Calculated properties

crystal & symmetry & method & cell volume per atom [Å³ per atom] & experiment \\
\hline
TlSbPBr & R3m & PBEsol & 27 & - \\
cinnabar HgTe & P3_121 & PBE & 34 & HgTe (F-43m): volume = 33.85 Å³/atom (diffraction) \\